Within r2SCAN+rVV10, BeV₂O₆ in I4̄2d is found to have a volume of 16.1 Å³ per atom. HgSeO₂F in P2₁/c was studied in r2SCAN+rVV10, where its volume equals 19.4 Å³ per atom. Within GGA-PBEsol, Y2NbRu2Os in P4/mmm is found to have a volume of 17.8 Å³ per atom. Within r2SCAN+D4, ScOF in R3̄m is found to have a volume of 10.7 Å³ per atom. In the lab, ScOF (P21/c) shows a volume of 11.46 Å³/atom (diffraction). Ba₂PtRhN₂ in Pmmm was studied in r2SCAN meta-GGA, where its volume equals 20.8 Å³ per atom. Within r2SCANh, AsP in P3m1 is found to have a volume of 25.3 Å³ per atom. Within r2SCAN meta-GGA, Cs2CaSiO4 in P21/m is found to have a volume of 18.7 Å³ per atom. K₃BaMgSi in P4/nmm was studied in r2SCAN meta-GGA, where its volume equals 52.1 Å³ per atom. Within HSE06+D3, Li2CN2 in I4/mmm is found to have a volume of 11.2 Å³ per atom. As measured, Li2CN2 (I4/mmm) has a volume of 11.78 Å³/atom (diffraction). Ba2TaO3N in I4mm was studied in r2SCAN+rVV10, where its volume equals 16.2 Å³ per atom. AuIn in P63/mmc was studied in r2SCAN meta-GGA, where its volume equals 22.3 Å³ per atom. zinc-blende ZnSe in F-43m was studied in r2SCAN meta-GGA, where its volume equals 22.7 Å³ per atom. Experiment gives it a volume of 22.55 Å³/atom (diffraction). CaBiI in C2/m was studied in r2SCAN+rVV10, where its volume equals 38.3 Å³ per atom. BaInPbH in P3m1 was studied in r2SCAN+rVV10, where its volume equals 27.0 Å³ per atom. BaCdSi in P6₃/mmc was studied in r2SCAN meta-GGA, where its volume equals 29.9 Å³ per atom. Within r2SCAN+rVV10, NaSr₂IO₆ in R3̄ is found to have a volume of 13.3 Å³ per atom. K2NiF4-type Rb₂MgF₄ was studied in r2SCAN+rVV10, where its volume equals 15.8 Å³ per atom. Within r2SCAN meta-GGA, YNi₂SiP in I4mm is found to have a volume of 14.3 Å³ per atom. NaAuBr₄ in I4/mcm was studied in r2SCAN+rVV10, where its volume equals 28.5 Å³ per atom. Within r2SCAN meta-GGA, Ta₂RePd₂ in I4/mmm is found to have a volume of 15.9 Å³ per atom. Within r2SCAN meta-GGA, Rh₃InGeSe₂ in R3̄m is found to have a volume of 17.8 Å³ per atom. Mg2Ir3Ge in Cmmm was studied in r2SCAN meta-GGA, where its volume equals 14.3 Å³ per atom. Within GGA-PBEsol, SrTl₄ in I4/m is found to have a volume of 29.2 Å³ per atom. IrSiAs in Pmn2₁ was studied in r2SCAN meta-GGA, where its volume equals 16.3 Å³ per atom. LiCa₂GeN₃ in C2/c was studied in r2SCAN meta-GGA, where its volume equals 13.3 Å³ per atom. CsTi₂Sb₂H in P4/mmm was studied in GGA-PBEsol, where its volume equals 24.0 Å³ per atom. perovskite NdScO₃ was studied in r2SCAN meta-GGA, where its volume equals 13.0 Å³ per atom. Experimentally, NdScO3 (Pnma) has a volume of 12.91 Å³/atom (diffraction). Within r2SCAN meta-GGA, η-Ti₃N₂ in R3̄m is found to have a volume of 11.2 Å³ per atom. Within r2SCAN meta-GGA, ZrCuSi in P63/mmc is found to have a volume of 15.8 Å³ per atom. Within GGA-PBE, LaCoIr2Si2 in Cmmm is found to have a volume of 16.1 Å³ per atom. LiPa3S8 in Amm2 was studied in r2SCAN+rVV10, where its volume equals 25.7 Å³ per atom. KNa(BH₄)₂ in P4̄m2 was studied in r2SCAN+rVV10, where its volume equals 11.7 Å³ per atom.